DFT results

Ba4Ru3O10 (No. 64) was studied in r²SCAN+D3, where its enthalpy of formation equals -2.20 eV atom⁻¹.

wurtzite beryllia (No. 186) was studied in LAK, where its enthalpy of formation equals -2.92 eV atom⁻¹. As measured, BeO (P63mc) has a formation enthalpy of -609.6 kJ/mol (wurtzite, 298 K).

Within DFT (PBE), KZn4(BO3)3 (No. 13) is found to have a unit-cell parameter a of 7.031 Å, a unit-cell parameter b of 5.047 Å, a c-axis lattice parameter of 12.783 Å and a β of 94.11 degrees.

Ti3GeC2 (P63/mmc) was studied in MS2, where its elastic stiffness constant C33 equals 355 GPa, its elastic stiffness constant C44 equals 145 GPa and its elastic stiffness constant C66 equals 144 GPa.

Within SCAN, thorium oxysulfide (ThOS) (No. 129) is found to have an enthalpy of formation of -3.35 eV atom⁻¹.

Within LAK, spherocobaltite (cobalt(II) carbonate) is found to have an average volume per atom of 9.5 Å³/atom. As measured, CoCO3 (R-3c) has a volume of 9.37 Å³/atom (diffraction).

rhombohedral caesium germanium bromide (No. 160) was studied in optB88-vdW, where its enthalpy of formation equals -1.20 eV atom⁻¹.

hexagonal lanthanum(III) oxide was studied in r²SCANh, where its calculated direct band gap equals 5.16 eV. Measurements on La2O3 (C-form, Ia-3) find an optical gap of 5.6 eV (film, onset of strong absorption, UV absorption edge).

BaCuTeF (No. 129) (on the r2SCAN structure) was studied in HISS, where its calculated direct band gap equals 2.26 eV. Experimentally, it has a band gap of 2.3 eV.

η-TiNi3 (P63/mmc) was studied in PBE0, where its orientation-averaged shear modulus G equals 108 GPa, its tensile modulus (isotropic) equals 278 GPa, its Poisson's ratio (polycrystalline average) equals 0.285, its elastic stiffness constant C11 equals 374 GPa, its elastic stiffness constant C12 equals 146 GPa and its elastic stiffness constant C13 equals 130 GPa.

Within BEEF-vdW, zinc selenite (ZnSeO3) (No. 61) is found to have a unit-cell parameter a of 6.486 Å, a unit-cell parameter b of 12.028 Å and a c-axis lattice parameter of 7.518 Å. In experiments on ZnSeO3 (Pbca), a = 6.225, b = 11.976, c = 7.188 Å (diffraction, on the paper's own axes).

zinc blende aluminium phosphide was studied in DFT (PBEsol), where its unit-cell parameter a equals 5.474 Å. As measured, it has a = 5.451 Å (sphalerite, 298 K).

diantimony trioxide (Sb2O3) (No. 227) was studied in HSEsol, where its calculated VBM–CBM gap equals 4.14 eV. In the lab, it shows a band gap of 4.2 eV (senarmontite).

1T-HfTe2 (P-3m1) was studied in BLYP (remark: it relaxed far from the starting structure), where its enthalpy of formation equals -0.89 eV atom⁻¹.

orthorhombic antimony(III) selenide (No. 62) was studied in HSEsol, where its calculated direct band gap equals 1.40 eV. Measurements on it find a smallest direct gap of 1.17 eV (orthorhombic, 298 K).

Within r2SCAN meta-GGA, β-magnesium molybdate is found to have an enthalpy of formation of -2.51 eV atom⁻¹. In experiments on it, the formation enthalpy is -329.9 kcal/mol (298 K).